Simulation summary

With DFT-PBEsol, we obtain for NiCu (C2/m) (remark: doubtful) a spin polarisation in the vicinity of the Fermi level of -48.33 %. Calculations on boron at the cobalt position in B2 CoFe (1 out of 16) with DFT-PBEsol yield a spin polarisation in the vicinity of the Fermi level of -54.79 %, a total spin moment ms of the cell of 67.23 Bohr magnetons and a maximum site-projected spin moment of 2.664 Bohr magnetons. Calculations on the (110) surface of FePt2Hg (P4/mmm) (8.1 Å film) with DFT (LDA) (remark: doubtful) yield a spin polarisation in the vicinity of the Fermi level of -60.57 %. With DFT-PBEsol, we obtain for the (1 1 0) surface plane of bcc Fe (film 5.9 angstroms in thickness) a spin polarisation in the vicinity of the Fermi level of -15.23 % and a maximum site-projected spin moment of 2.517 Bohr magnetons. Calculations on the (1 1 0) surface plane of FeNi2 (I4/mmm) (film 5.3 angstroms in thickness) with AM05 (remark: doubtful) yield a spin polarisation in the vicinity of the Fermi level of -69.96 %. With DFT-PBE, we obtain for the (100) surface of MnGaGe (P4/nmm) (9.9 Å film) (remark: doubtful) a spin polarisation in the vicinity of the Fermi level of -16.54 %. With DFT-PBE, we obtain for a neutral hydrogen interstitial defect in fcc Ni (27-atom simulation cell) (remark: doubtful: the average over energy may be far from the value at the Fermi level itself, and can even change the other way) a spin polarisation in the vicinity of the Fermi level of -67.27 %. Calculations on Co (Fm-3m) with DFT-PBEsol yield a spin polarisation in the vicinity of the Fermi level of -61.58 %, a G_VRH of 120.0 GPa, a VRH Young's modulus of 309.3 GPa, a C11 of 341.6 GPa, a C44 of 167.4 GPa and a maximum site-projected spin moment of 1.688 Bohr magnetons. In experiments on it, the Young's modulus is 199.7 GPa (β (fcc), 298 K), the C11 is 225 GPa (298 K) and the C44 is 92 GPa (298 K). In experiments on Co (P63/mmc), the shear modulus is 77.47 GPa (polycrystal, averaged literature data, extrapolated to 0 K with empirical linear temperature law). In experiments on Co (cubic close-packed (fcc), nanocrystalline, Fm-3m), the ordered moment is 1.8 μB (film, 21.6 nm, for Co, 300 K, SQUID magnetometry). Calculations on Cu substituting for Ni in half-Heusler NiMnSb (F-43m) (12.5% Cu) with AM05 (remark: doubtful: the average over energy may be far from the value at the Fermi level itself, and can even change the other way) yield a spin polarisation in the vicinity of the Fermi level of 50.29 %. With DFT (LDA), we obtain for a film, in (110) orientation, of MnZnS2 (around 7 Å thick, {100} surface in the parent cubic setting, substitutional Sn on the outermost Mn sites) (remark: doubtful) a spin polarisation in the vicinity of the Fermi level of 8.64 %. Calculations on zirconium at the scandium position in C15 ScFe2 (1 out of 8) with DFT-PBE (remark: doubtful: the average over energy may be far from the value at the Fermi level itself, and can even change the other way) yield a spin polarisation in the vicinity of the Fermi level of 6.11 %. With PW91, we obtain for a film, in (110) orientation, of NiFe (around 9 Å thick, {100} surface in the parent cubic setting, substitutional Al on the outermost Fe sites) (remark: doubtful) a spin polarisation in the vicinity of the Fermi level of -36.33 %. With DFT-PBEsol, we obtain for Fe substituting for Au in Au (Fm-3m) (1 in 27) a spin polarisation in the vicinity of the Fermi level of -31.32 %, a total spin moment ms of the cell of 2.531 Bohr magnetons and a maximum site-projected spin moment of 2.972 Bohr magnetons. With DFT-PBEsol, we obtain for the (0 1 0) surface plane of PtNiCu2 (Cm) (film 4.0 angstroms in thickness) (remark: doubtful) a spin polarisation in the vicinity of the Fermi level of -48.61 %. Calculations on the (11-20) surface plane of NiAg (P-6m2) (film 8.1 angstroms in thickness) with DFT-r2SCAN yield a spin polarisation in the vicinity of the Fermi level of -60.50 % and a maximum site-projected spin moment of 0.752 Bohr magnetons. Calculations on the (1 1 0) surface plane of MnZn (Pm-3m) (film 8.5 angstroms in thickness) with DFT-PBE (remark: not the ground state; doubtful) yield a spin polarisation in the vicinity of the Fermi level of -60.36 %. Calculations on the (1 1 1) surface plane of L12 MnPt3 (film 11.2 angstroms in thickness) with DFT-r2SCAN yield a spin polarisation in the vicinity of the Fermi level of 17.01 % and a maximum site-projected spin moment of 4.197 Bohr magnetons. Calculations on the (1 0 0) surface plane of Fe2Co (Fmmm) (film 4.2 angstroms in thickness) with DFT-PBEsol yield a spin polarisation in the vicinity of the Fermi level of -76.51 % and a maximum site-projected spin moment of 2.928 Bohr magnetons. Calculations on the (110) surface of cubic Mn3Ga (Fm-3m) (4.0 Å film) with DFT-r2SCAN (remark: not the ground state; doubtful) yield a spin polarisation in the vicinity of the Fermi level of 3.99 % and a maximum site-projected spin moment of 3.278 Bohr magnetons. Calculations on the (11-20) surface plane of PdNi2 (P-3m1) (film 3.9 angstroms in thickness) with DFT-PBEsol yield a spin polarisation in the vicinity of the Fermi level of -77.65 % and a maximum site-projected spin moment of 0.911 Bohr magnetons. With DFT-r2SCAN, we obtain for fluorine at the oxygen position (next to 2 Ru) in Ba2HfRuO6 (P4/mmm) (16.7% F doping) (remark: not the ground state; doubtful) a spin polarisation in the vicinity of the Fermi level of -44.05 %, a total spin moment ms of the cell of 1.433 Bohr magnetons and a maximum site-projected spin moment of 1.113 Bohr magnetons. Calculations on LiFeAs (P4/nmm) with DFT-PBE (remark: doubtful) yield a spin polarisation in the vicinity of the Fermi level of -30.32 %. With DFT-PBE, we obtain for Pb2RuFeO6 (Fm-3m) (remark: not the ground state) a spin polarisation in the vicinity of the Fermi level of 26.19 % and a maximum site-projected spin moment of 3.825 Bohr magnetons. With DFT-PBE, we obtain for FeCl2 (P42/mnm) (remark: not the ground state) a spin polarisation in the vicinity of the Fermi level of -100 % and a maximum site-projected spin moment of 3.490 Bohr magnetons. Experiment gives FeCl2 (rhombohedral, R-3m) an ordered moment of 4.5 μB (for Fe, neutron diffraction).